Simulation summary

crystal, space group, case, theory, remark, result, measured
In3SbS3, R3c, on the lattice of Ag3SbS3, HSE06@PBE, -, theoretical bandgap energy 1.3 eV, -
KAlO2, Fd-3m, -, DFT-PBEsol, without LO-TO splitting, ω_max(Γ) 960 1/cm, -
PtPd3CuAl3, P4mm, "-3.6% biaxial strain in the (100) plane, other dimensions held", DFT-r2SCAN, -, mean density of states in a window of roughly ±0.2 eV centred on E_F 0.300 states/eV per atom; average in-plane stress (tensile positive) -16.05 GPa, -
CdZn2O3, I-4m2, +1.5% biaxial strain in the (001) plane, PET-MAD-S 1.6+D3(BJ) (machine-learned potential), -, energy difference ΔE with respect to the unstrained lattice 1.034 meV per atom; average in-plane stress (tensile positive) 0.857 GPa, -
Ca6PAs3, R-3m, -, PET-MAD-S 1.6 (machine-learned potential), without LO-TO splitting, ω_max(Γ) 269 1/cm, -
orthorhombic Au3PdSr2Ge4, "Ibam, No. 72", "ordered, space group Ibam, 50% unlike pairs", DFT-r2SCAN, -, mean atomic volume 21 Å³/atom, -
cubic RhNb3, "Pm-3n, No. 223", -, DFT-PBEsol, -, theoretical bandgap energy 0.0 eV, "band gap = 0 eV (A15, a metal, no gap)"
CaGaN, P4/nmm, +0.8% biaxial strain in the (001) plane, DFT (LDA), -, mean atomic volume 15 Å³/atom, unstrained CaGaN (P4/nmm): volume = 16.05 Å³/atom (diffraction)
hexagonal ordered Ta0.5Nb0.5C, "P-6m2, No. 187", -1.2% (10-10) biaxial strain, PET-OMAD-S (machine-learned potential), -, mean atomic volume 11 Å³/atom, -
tetragonal Y2O3, "P-421c, No. 114", +2.4% (110) biaxial strain, DFT-r2SCAN, -, electron effective mass m* 0.53 m₀, -
1T-PtSe2, -, -, PBE+D3(BJ), -, D(E_F) 0.255 states/eV per atom; average Fermi velocity 4.037 10⁵ m/s; isotropic shear modulus μ (Hill approximation) 44.46 GPa; Hill-averaged Young's modulus 110.4 GPa; second-order elastic constant C11 193.5 GPa; second-order elastic constant C12 61.72 GPa, -
tetragonal CrLi2Se2, "P-4m2, No. 115", -, DFT (LDA), -, net spin moment 0.8 μB/atom, -
trigonal ordered Mg0.375Cd0.25Zn0.375O, "P3m1, No. 156", uniaxial [1-100] strain of +3%, PBE+D3, -, electron effective mass m* 0.19 m₀, -
monoclinic Ni2PtCoSi4, "P21/m, No. 11", -0.8% (001) biaxial strain, SevenNet-0 (machine-learned potential), -, mean atomic volume 13 Å³/atom, -
rhombohedral CdSrO2, "R-3m, No. 166", in the SrCaO2 lattice, HSE06@PBE, -, theoretical direct band gap 3.788 eV, -
orthorhombic NbBiSe4, "Cmmm, No. 65", -, DFT-PBEsol, -, mass per unit volume 6.224 g/cc; mean NN distance 2.601 angstrom; unit-cell parameter a 9.291 angstrom; b 9.353 angstrom; c 3.793 angstrom; average first-shell bond length around the Se site 2.562 angstrom, -
cubic Laves phase Ir2La, -, -, PET-OMat-S (machine-learned potential), -, mean atomic volume 19 Å³/atom, volume = 18.92 Å³/atom (diffraction)
GeSi5, I-4m2, -, PET-OMat-S (machine-learned potential), -, K_0 83 GPa, -
L12 Ni3Si, -, -, DFT-PBE, -, mean atomic volume 11 Å³/atom, -
monoclinic Ga2InN3, "Cm, No. 8", +2% (100) biaxial strain, PET-OMAD-S+D3(BJ) (machine-learned potential), -, energy difference ΔE with respect to the unstrained lattice 10.68 meV per atom; average in-plane stress (tensile positive) 6.646 GPa, -
monoclinic SrCsCl3, "Cm, No. 8", uniaxial [100] strain of -1.5%, optB88-vdW, doubtful, "orientationally averaged effective hole mass (harmonic average) 2.111 m₀; energy difference ΔE with respect to the unstrained lattice 0.600 meV per atom; uniaxial stress (+ tensile, − compressive) -0.353 GPa", -
monoclinic ordered In0.75Ga0.25P0.5As0.5, "Cm, No. 8", "+4.5% biaxial strain parallel to (001), zero out-of-plane strain", DFT-PBEsol, -, energy difference ΔE with respect to the unstrained lattice 40.61 meV per atom; average in-plane stress (tensile positive) 5.387 GPa, -
trigonal Ga3Al3As5Bi, "P3m1, No. 156", -, PET-OMat-S (machine-learned potential), -, formation enthalpy -0.3 eV/atom, -
InBAlAs3, Cm, -, PET-OMat-S (machine-learned potential), -, θ_D^el 349.1 K, -